When tetragonal ScPt$_8$ [I4/mmm, #139] is calculated with r2SCAN, the volume is 15 Å³ per atom.

When trigonal In$_6$NP$_2$As$_3$ [P3m1, #156] (+2% biaxial strain in the (0001) plane) is calculated with PBEsol, the volume is 26 Å³ per atom.

When rhombohedral Na$_7$SbO$_6$ [R3, #146] is calculated with MACE-MPA-0 (machine-learned potential), the volume is 14 Å³ per atom.

We ran PBEsol on tetragonal VRuCo$_2$ [P4/mmm, #123] and found that its volume is 11 Å³ per atom.

When BeZnS2 [R3m] (-1.6% biaxial strain in the (0001) plane) is calculated with MACE-MPA-0 (machine-learned potential), the volume is 17 Å³ per atom.

We ran r²SCAN+rVV10 on TiVN2 [C2/m] and found that its volume is 9 Å³ per atom.

When MgZn2S3 [P3m1] (at 0.5 GPa) is calculated with PBEsol, the volume is 20 Å³ per atom.

We ran LDA on zircon-type LuVO$_4$ [I4$_1$/amd, #141] (at 6 GPa) and found that its volume is 12 Å³ per atom. In the lab, LuVO4 (I41/amd) at ambient pressure shows a volume of 12.80 Å³/atom (298 K, diffraction).

When GaAl3N4 [P3m1] (-1.2% uniaxial strain along [0001]) is calculated with PBEsol, the volume is 11 Å³ per atom.

When L10 TaIr (+1% uniaxial strain along [100]) is calculated with mBEEF, the volume is 15 Å³ per atom. Experimentally, unstrained TaIr (Pmma) has a volume of 15.47 Å³/atom (diffraction).

We ran PET-OMat-S (machine-learned potential) on orthorhombic Sr$_2$CdAsSb [Cmc2$_1$, #36] and found that its volume is 32 Å³ per atom.

We ran PBEsol on hexagonal Tm$_2$In [P6$_3$/mmc, #194] (at 4 GPa) and found that its volume is 25 Å³ per atom. Experiment gives Tm2In (P63/mmc) at ambient pressure a volume of 26.58 Å³/atom (diffraction).

We ran vdW-DF2 on monoclinic Zn$_2$Sn$_2$Se$_3$Te [Cm, #8] and found that its volume is 33 Å³ per atom.

We ran HSE06 on Zr2TiNb6 [Fmmm] and found that its volume is 19 Å³ per atom.

We ran SevenNet-0 (machine-learned potential) on beta-WO$_3$ [Pbcn, #60] (at 12 GPa) and found that its volume is 12 Å³ per atom. Experiment gives WO3 (P21/c) at ambient pressure a volume of 13.24 Å³/atom (diffraction).

We ran r2SCAN on orthorhombic AgAuSn$_8$ [C222, #21] and found that its volume is 26 Å³ per atom.

We ran AM05 on monoclinic Ta$_2$O$_5$ [C2/m, #12] (-2% biaxial strain in the (100) plane) and found that its volume is 18 Å³ per atom. In experiments on unstrained Ta2O5 (Pmmm), the volume is 12.73 Å³/atom (diffraction).

When InB4NSb4 [R3m] is calculated with r²SCAN+SOC, the volume is 18 Å³ per atom.

We ran LDA on beta1-Cu$_3$Al (+2% uniaxial strain along [001]) and found that its volume is 12 Å³ per atom.

When tetragonal Ba$_2$MgS$_2$I$_2$ [I4/mmm, #139] is calculated with PBEsol, the volume is 31 Å³ per atom.

We ran HSE06 on hexagonal Zr$_2$N$_2$Te [P6$_3$/mmc, #194] (at 5 GPa) and found that its volume is 16 Å³ per atom.

We ran PBEsol on triclinic HgGaAlS$_3$Se [P1, #1] and found that its volume is 23 Å³ per atom.

When tetragonal CaAu$_2$Sn$_2$ [I4/mmm, #139] is calculated with PET-OMat-S (machine-learned potential), the volume is 26 Å³ per atom.

When rhombohedral ZrMo$_4$VN$_6$ [R3, #146] is calculated with r2SCAN, the volume is 10 Å³ per atom.